First-principles data

Q: What does HSEsol give for Ba2MnO3 in Immm?
A: The average volume per atom is 16 Å^3/atom.
When Ba2MnO3 (Cc) is measured, the volume is 17.88 Å³/atom (diffraction).

Q: What does vdW-DF-cx give for F4Ge in No. 217 (P = 6 GPa) (remark: without LO-TO splitting)?
A: The top zone-centre optical mode is 713 cm-1.